Simulation summary

otavite (CCdO₃), external pressure of 3 GPa
functional: GGA-PBEsol
cell volume per atom: 11.2 Å3/atom
lab value: CCdO3 (R-3c) at ambient pressure: volume 11.39 Å³/atom (diffraction)

Mo4C3Si in Pmm2
functional: GGA-PBEsol
cell volume per atom: 11.3 Å3/atom

CdMgS₄Zn₂ in R3m, -3.6% uniaxial deformation along [112̄0]
functional: LDA
cell volume per atom: 20.4 Å3/atom

GeO₄Ti in Cmmm, external pressure of 5 GPa
functional: LDA
cell volume per atom: 9.5 Å3/atom

Cd₂Hg₂MgS₆Zn in Cm
functional: GAM
cell volume per atom: 25.5 Å3/atom

SiGe3S4 in Cm
functional: vdW-DF3-opt2
cell volume per atom: 23.4 Å3/atom

AlC₂TaTi₂ in P6₃mc
functional: r²SCAN
cell volume per atom: 12.8 Å3/atom

AuCuSi₂Sr in F222
functional: vdW-DF-cx
cell volume per atom: 18.3 Å3/atom